Formula & Symmetry & Case & Functional & Remark & Volume [Å3/atom] & lab value \\
\hline
In$_{3}$NiSn & #8 & - & DFT-LDA & - & 22 & - \\
Mn$_{4}$HgPb & #187 & - & GGA-PBEsol & not the ground state & 16 & - \\
Ag$_{6}$Al$_{5}$InO$_{12}$ & #162 & - & GGA-PBEsol & - & 12 & - \\
RhIrO$_{4}$ & #65 & (100) plane strained biaxially by -2% & PW91 & - & 10 & - \\
GaAlO$_{3}$ & #161 & ε_[0001] = -1.5%, uniaxial & GGA-PBEsol & - & 9 & - \\
cobalt disilicide & #139 & - & GGA-PBEsol & - & 12 & CoSi2 (Fm-3m): volume = 12.87 Å³/atom (diffraction) \\
scandium aluminate & #155 & (10-10) plane strained biaxially by -1.5% & GGA-PBE & - & 10 & unstrained ScAlO3 (Pnma): volume = 9.30 Å³/atom (293 K, diffraction) \\
TiSiC$_{2}$ & #156 & ε_[1-100] = +3%, uniaxial & PET-OMAD-S (machine-learned potential) & - & 12 & - \\